Task: estimate the SevenNet-l3i5 (machine-learned potential) result for Ir2PtAl3 (P4/mmm) (on the lattice of Co2PtAl3).
Answer: elastic constant C11 346.1 GPa, elastic constant C12 329.1 GPa, elastic constant C13 339.9 GPa, elastic constant C33 307.5 GPa and elastic constant C44 112.6 GPa

Task: estimate the TPSS result for PtSiCSn (Pmm2).
Answer: density of states within about 0.2 eV of the Fermi level 0.309 states/eV per atom

Task: estimate the MACE-MPA-0 (machine-learned potential) result for SiGeS4 (P1).
Answer: bulk modulus 23 GPa

Task: estimate the vdW-DF2 result for KErO₂ (R3̄m) (+1.6% uniaxial strain along [0001]).
Answer: magnetic moment 0.75 μB per atom

Task: estimate the B3PW91 result for RbTlAg₂Te₂ (P3̄m1) (on the lattice of RbKAg2Te2).
Answer: calculated smallest direct gap 1.493 eV

Task: estimate the hybrid DFT (HSE06) result for Sr₂NiTaO₆ (Fm3̄m) (spins ferromagnetic).
Answer: calculated band gap 0.00 eV

Q: What does PBEsol+SOC give for Fe₃Pt (Pm3̄n) (spins parallel)?
A: The density of states within about 0.2 eV of the Fermi level is 0.922 states/eV per atom, the largest spin moment on one atom is 2.656 μB and the largest orbital moment on one atom, in size is 0.090 μB.
In experiments on Fe3Pt (Pm-3m), the ordered moment is 2.7 μB (for Fe).

Task: estimate the rev-vdW-DF2 result for In₃GaTeSe₃ (Cm).
Answer: volume 30.0 Å³ per atom

Q: What does BLYP+D3(BJ) give for BaP2O4H4 (Ccce) (+1% uniaxial strain along [001]) (remark: doubtful: it relaxed to a cell whose proportions differ from the given one's by over 8%)?
A: The volume is 12.3 Å³ per atom.
Measurements on unstrained BaP2O4H4 (Ccce) find a volume of 13.64 Å³/atom (296 K, diffraction).

Task: estimate the DFT (LDA) result for Nb₂Rh₂AlSb (I4̄2d) (remark: doubtful: it includes the strain energy of another functional's geometry).
Answer: formation energy -0.53 eV per atom

Task: estimate the DFT (r2SCAN) result for Au₂HgSiSSe₃ (Cm).
Answer: calculated band gap 0.82 eV

Task: estimate the DFT (r2SCAN) result for TaW₃Pt₂ (Cmmm).
Answer: elastic Debye temperature 287.4 K

Q: What does optB88-vdW give for Sc₃SnP₂ (P6₃/mmc)?
A: The density of states within about 0.4 eV of the Fermi level is 0.291 states/eV per atom.

Q: What does PET-OMat-S (machine-learned potential) give for Sc2Ga4AlInO12 (C2)?
A: The volume is 11.8 Å³ per atom.

Q: What does SOGGA11 give for YIr2Ge2 (P4/nmm)?
A: The formation energy is -0.92 eV per atom.

Task: estimate the r2SCAN+D3(BJ) result for C₂N₂Se (Pbca).
Answer: hole mass (harmonic mean over directions) 1.938 m_e

Task: estimate the rVV10 result for SiMnSe₄ (C2/m).
Answer: shortest distance from Se to its first shell of neighbours 2.495 Å and longest distance from Se to its first shell of neighbours 2.510 Å

Task: estimate the DFT (r2SCAN) result for Fe₄Co₃Pt₂ (Imm2).
Answer: formation energy -0.14 eV per atom

Task: estimate the vdW-DF-cx result for WV₂MoSe₈ (Cm) (-2.4% biaxial strain in the (100) plane).
Answer: calculated band gap 0.00 eV

Task: estimate the HSEsol result for LiYbTe₂ (R3̄m).
Answer: volume 26.8 Å³ per atom

Task: estimate the BEEF-vdW result for BaSrCr₄O₈ (P3̄1m) (remark: doubtful: it includes the strain energy of another functional's geometry).
Answer: formation energy -2.13 eV per atom

Q: What does HSE06+D3 give for SnGeSSe3 (P21/m) (+3% biaxial strain in the (100) plane)?
A: The longest distance from Ge to its first shell of neighbours is 2.596 Å and the strain normal to the (100) plane is -2.445 %.

Task: estimate the DFT (r2SCAN) result for Sc₅FePd₄ (P4/mmm).
Answer: formation energy -0.73 eV per atom

Task: estimate the rVV10 result for FeTeBr (R3m) (remark: not the ground state).
Answer: density 5.937 g/cm³, mean distance to the nearest neighbour 2.580 Å, lattice constant a 3.696 Å, lattice constant c 18.68 Å and mean distance from the Fe site to its 6 nearest neighbours 2.587 Å